Task: estimate the WC result for tetragonal CdGa2SiAs4 (space group I-42m, No. 121).
Answer: mean atomic volume 23.4 Å3/atom

Q: What does PBEsol give for hexagonal MgIn2 (space group P-62m, No. 189)?
A: The mean atomic volume is 23.7 Å3/atom.

Q: What does r²SCAN+rVV10 give for orthorhombic Ti2CoNi (space group Amm2, No. 38)?
A: The mean atomic volume is 13.1 Å3/atom.

Q: What does HSE06 give for monoclinic CdHgZn2Se4 (space group Pm, No. 6)?
A: The mean atomic volume is 26.0 Å3/atom.

Task: estimate the LDA result for cubic Ga4PBi3 (space group P-43m, No. 215).
Answer: mean atomic volume 28.0 Å3/atom

Task: estimate the HSE06 result for monoclinic La2Zn2CdGa2 (space group C2/m, No. 12).
Answer: mean atomic volume 22.9 Å3/atom

Q: What does r²SCAN give for tetragonal Ti2NbZn (space group I4/mmm, No. 139)?
A: The mean atomic volume is 16.4 Å3/atom.

In the lab, V2O5 (C2/m) shows a volume of 12.42 Å³/atom (diffraction).
Task: estimate the rVV10 result for monoclinic V2O5 (space group C2/m, No. 12) (remark: doubtful: it relaxed to a cell whose proportions differ from the given one's by over 8%).
Answer: mean atomic volume 12.9 Å3/atom

Task: estimate the HSE06+D3 result for triclinic Hg3As2Cl2 (space group P-1, No. 2).
Answer: mean atomic volume 29.7 Å3/atom

Task: estimate the PET-OMat-S (machine-learned potential) result for trigonal CoPd (space group P-3m1, No. 164).
Answer: mean atomic volume 13.3 Å3/atom

Task: estimate the SevenNet-l3i5 (machine-learned potential) result for rhombohedral SrMgNiGa (space group R3m, No. 160).
Answer: mean atomic volume 23.0 Å3/atom

Q: What does r²SCAN give for monoclinic Cu2ZrTe3 (space group C2/m, No. 12)?
A: The mean atomic volume is 25.5 Å3/atom.

Task: estimate the PBEsol result for MgNiO3 (space group R-3).
Answer: mean atomic volume 9.3 Å3/atom

As measured, BeO (P42/mnm) has a volume of 6.97 Å³/atom (diffraction).
Task: estimate the r²SCAN result for β-BeO.
Answer: mean atomic volume 7.1 Å3/atom

Q: What does PET-OMat-S (machine-learned potential) give for FePtCo2Mn8 (space group Pm)?
A: The mean atomic volume is 11.7 Å3/atom.

Q: What does HSE06 give for monoclinic Ba2SnSiS6 (space group C2, No. 5)?
A: The mean atomic volume is 27.5 Å3/atom.

As measured, NbSe2 (P-6m2) has a volume of 22.24 Å³/atom (diffraction).
Task: estimate the BEEF-vdW result for 1T-NbSe2 (space group P-3m1).
Answer: mean atomic volume 23.2 Å3/atom

Q: What does r²SCAN give for ScTiNi4Ga2 (space group Amm2)?
A: The mean atomic volume is 13.6 Å3/atom.

As measured, LaZn4 (Cmcm) has a volume of 20.01 Å³/atom (296 K, diffraction).
Q: What does PET-OMat-S (machine-learned potential) give for orthorhombic LaZn4 (space group Cmcm, No. 63)?
A: The mean atomic volume is 19.9 Å3/atom.

Q: What does MACE-MPA-0+D3(BJ) (machine-learned potential) give for InAlTe2S (space group Cm)?
A: The mean atomic volume is 28.3 Å3/atom.

Task: estimate the r²SCAN result for TiRh2Au6 (space group Immm).
Answer: mean atomic volume 16.5 Å3/atom

Experimentally, PbBiO2Cl (Cmcm) has a volume of 19.49 Å³/atom (diffraction).
Task: estimate the PBEsol result for orthorhombic PbBiO2Cl (space group Cmcm, No. 63).
Answer: mean atomic volume 19.2 Å3/atom

Task: estimate the MACE-MPA-0 (machine-learned potential) result for Sc3S2 (space group R-3m).
Answer: mean atomic volume 19.5 Å3/atom

Task: estimate the PBEsol result for tetragonal BaSrLa2F10 (space group I4/mmm, No. 139).
Answer: mean atomic volume 14.6 Å3/atom

Q: What does PBEsol give for Au6Cu5 (space group Immm)?
A: The mean atomic volume is 14.9 Å3/atom.

Q: What does r²SCAN give for tetragonal Pd5Ag (space group P4/mmm, No. 123)?
A: The mean atomic volume is 15.3 Å3/atom.

Q: What does r²SCAN give for monoclinic ScNb2O6 (space group P2_1/c, No. 14)?
A: The mean atomic volume is 11.9 Å3/atom.

Task: estimate the EAM (force field) result for orthorhombic TiNi2 (space group Fmmm, No. 69) (remark: doubtful: it relaxed to a cell whose proportions differ from the given one's by over 8%).
Answer: mean atomic volume 13.1 Å3/atom

Task: estimate the PET-OMat-S (machine-learned potential) result for trigonal Ti2Rh3Cu (space group P-3m1, No. 164).
Answer: mean atomic volume 14.2 Å3/atom

Q: What does r²SCAN give for hexagonal HfTiN2 (space group P6_3/mmc, No. 194)?
A: The mean atomic volume is 10.7 Å3/atom.

Task: estimate the r²SCAN+rVV10 result for monoclinic Cd4S3Te (space group Cm, No. 8).
Answer: mean atomic volume 27.2 Å3/atom

Measurements on K2SiF6 (Fm-3m) find a volume of 14.47 Å³/atom (diffraction).
Task: estimate the LDA result for hieratite (K2SiF6).
Answer: mean atomic volume 13.2 Å3/atom